DFT results

With DFT-r2SCAN, we obtain for the Mo-Al compound MoAl5 [No. 182] a cell parameter a of 4.874 Å and a c of 8.826 Å. Experimentally, it has a = 4.912, c = 8.86 Å (diffraction).
Calculations on D03 Mg3Y [No. 225] with DFT-PBEsol yield a density of electronic states g(E) within roughly 0.4 eV on either side of the Fermi level of 0.470 states/eV per atom.
With DFT-PBEsol, we obtain for the (10-10) surface of Ba-La-Co compound BaLa2Co [No. 164] (slab thickness = 10.5 Å) a work function of 2.46 eV.
With DFT-PBEsol, we obtain for the (110) surface of Fe8Si (iron silicide) [No. 139] (slab thickness = 10.3 Å) a work function of 5.00 eV.
With PET-OMat-S (machine-learned potential), we obtain for the point defect La_Sr (13-fold site) in ordered Ba0.5Sr1.5Zn [No. 99] (1-in-12 replacement) a substitutional energy of 0.06 eV.
Calculations on Ti4Ga2Sn3Ge3 [Cm] with DFT (LDA) (remark: doubtful: it includes the strain energy of another functional's geometry) yield a mixing enthalpy with respect to Amm2 Ti2GaGe3 and Amm2 Ti2GaSn3 of 45.32 meV per atom.
With HSEsol, we obtain for the (11-20) surface of KCrOsO6 [P312] (10.2 Å film) (remark: not the ground state) a calculated E_gap of 0.52 eV.
With DFT-PBEsol, we obtain for the (100) surface of InBi3Te4 [I4/mmm] (6.4 Å film) (remark: doubtful) a density of electronic states g(E) within roughly 0.2 eV on either side of the Fermi level of 0.704 states/eV per atom.